Calculations on Pb3Se5Zn2 (No. 160) (biaxially strained by -1% in the (0001) plane) with r2SCAN+rVV10 yield an E_strain of 1.371 meV per atom and a mean biaxial stress (tension positive) of -0.818 GPa. With PBEsol, we obtain for LiPbRuTa (No. 216) an electron effective mass of 0.48 m₀. With r2SCAN, we obtain for Al2GaZr (No. 139) (20 GPa) an a of 3.749 Å, a length of lattice vector c of 8.662 Å, a density ρ of 5.863 g/cm³, an avg. NN distance rNN of 2.651 Å, a shortest Ga–neighbor distance in the first coordination shell of 2.651 Å and a largest Ga–ligand distance in the first coordination shell of 2.864 Å. With SCAN, we obtain for palladium monosilicide (No. 129) a DOS within ~0.2 eV of EF of 0.230 states/eV per atom and an average electron speed at the Fermi level of 7.370 10⁵ m/s. Calculations on CSi3Ge4 (R3m) with MVS yield a DOS within ~0.2 eV of EF of 0.035 states/eV per atom. With PBEsol, we obtain for TaRhPt (P63/mmc) (on the lattice of TaRhCo) a DOS within ~0.2 eV of EF of 0.482 states/eV per atom. Calculations on Sb2Se2Te (No. 160) (uniaxial strain ∥ [1-100]: +2.4%, transverse dimensions constant) with LDA yield an E_strain of 4.386 meV per atom and a σ_uniaxial (tensile > 0) of 2.173 GPa. With TM, we obtain for AlInO3 (No. 148) a directionally averaged hole effective mass (harmonic mean) of 2.047 m₀. With HISS, we obtain for RhSn2 (No. 140) (biaxially strained by +2% in the (001) plane) a softest optical mode frequency at q = 0 (negative if unstable) of 79.57 cm^-1. Calculations on AuKS (No. 63) with r2SCAN yield a density ρ of 5.380 g/cm³, an avg. NN distance rNN of 2.617 Å, an a of 6.320 Å, a cell parameter along the b axis of 7.848 Å, a length of lattice vector c of 6.674 Å and an average of the 13 shortest interatomic distances from the K site of 3.560 Å. As measured, it has a = 6.304, b = 7.85, c = 6.52 Å (diffraction, on the paper's own axes). Calculations on cesium hexafluorohafnate (No. 164) with r2SCAN yield a softest optical mode frequency at q = 0 (negative if unstable) of 56.95 cm^-1, an average high-frequency dielectric constant of 2.237, a direction-averaged n(0) of 1.496 and a ne − no of -0.024. Calculations on CGe4Sn (No. 119) (1 GPa) with r2SCAN yield a softest optical mode frequency at q = 0 (negative if unstable) of 56.96 cm^-1. Calculations on Ag2GeMgSe4 (No. 82) (+0.8% uniaxial strain parallel to [100]) with r2SCAN+D3(BJ)-ATM yield a volume per atom of 25.5 Å³/atom. Calculations on AsBaHHg (No. 129) (biaxially strained by -1.5% in the (001) plane) with HSE03 yield a volume per atom of 22.9 Å³/atom. With N12, we obtain for RhPdZnAl (P4mm) (at 6 GPa) a DOS within ~0.2 eV of EF of 0.331 states/eV per atom and an average electron speed at the Fermi level of 5.733 10⁵ m/s. With TASK, we obtain for Ag2HPS4 (P1) (remark: doubtful) a directionally averaged hole effective mass (harmonic mean) of 1.232 m₀. Calculations on HfZr3Pt2 (P4mm) with PBEsol (remark: without LO-TO splitting) yield a top zone-centre optical mode of 227 cm^-1. Calculations on Hf3Rh6Zn2Ga (Immm) with PBEsol yield a DOS within ~0.4 eV of EF of 0.456 states/eV per atom. Calculations on H6K2NaRh (No. 164) with PBEsol+DMFT yield a maximum long-time d-shell magnetic moment in the paramagnetic phase of 0.023 Bohr magnetons and a maximum equal-time d-shell moment of 1.047 Bohr magnetons. Calculations on infinite-layer CuO2Sr (+2.4% uniaxial strain parallel to [110]) with AM05 yield a DOS within ~0.2 eV of EF of 0.184 states/eV per atom and an average electron speed at the Fermi level of 6.623 10⁵ m/s. Calculations on Ni2In (Fd-3m) with r2SCAN+rVV10 yield a ΔHf of -0.02 eV per atom. With PBEsol, we obtain for AlGa2Zr (No. 119) a single-crystal elastic constant C13 of 47.99 GPa, a single-crystal elastic constant C33 of 210.3 GPa, a single-crystal elastic constant C44 of 86.14 GPa, a free-carrier plasma energy averaged over all directions of 4.885 eV, an in-plane Drude plasma frequency of 5.050 eV and a ħω_p,c of 4.536 eV. With PBEsol, we obtain for MgCdZnO3 (Imm2) a softest optical mode frequency at q = 0 (negative if unstable) of 80.51 cm^-1. Calculations on Cs2Zn2AsSb (P-6m2) with PBEsol yield a softest optical mode frequency at q = 0 (negative if unstable) of 33.16 cm^-1. With PBEsol, we obtain for RuTi3 (No. 223) (remark: without LO-TO splitting) a top zone-centre optical mode of 332 cm^-1. With HSE06, we obtain for NbGa (Cmcm) a DOS within ~0.2 eV of EF of 0.193 states/eV per atom, an average electron speed at the Fermi level of 4.915 10⁵ m/s, a G_Hill of 74.50 GPa, a VRH Young's modulus of 195.1 GPa, a Poisson's ratio from the Hill-averaged bulk and shear moduli of 0.309 and an isotropic aggregate VP of 5.722 km s⁻¹. Calculations on CO2 (Cc) with MACE-MPA-0+D3(BJ) (machine-learned potential) yield a ΔHf of -1.01 eV per atom. Calculations on CuMn3 (No. 221) (in the unit cell of Mn3Pt) with HSE06 yield a theoretical E_gap of 0.00 eV. With r2SCAN, we obtain for ScGe (Cmcm) (+4.5% shear strain between [001] and [100]) an avg. NN distance rNN of 2.671 Å, a shortest Ge–neighbor distance in the first coordination shell of 2.611 Å and a largest Ge–ligand distance in the first coordination shell of 3.038 Å. With PBEsol, we obtain for ordered Cs0.75Rb0.25PbI3 (No. 6) a volume per atom of 43.3 Å³/atom. With Stillinger-Weber (force field), we obtain for Hg3Se2Te (C222) a G_Hill of 16.96 GPa, a VRH Young's modulus of 45.53 GPa, a Poisson's ratio from the Hill-averaged bulk and shear moduli of 0.342, an isotropic aggregate VP of 2.936 km s⁻¹, a shear sound speed (polycrystalline) of 1.437 km s⁻¹ and a θD from the mean sound velocity of 154.8 K. With PET-OMat-S (machine-learned potential), we obtain for AlBP2 (No. 156) a volume per atom of 16.1 Å³/atom.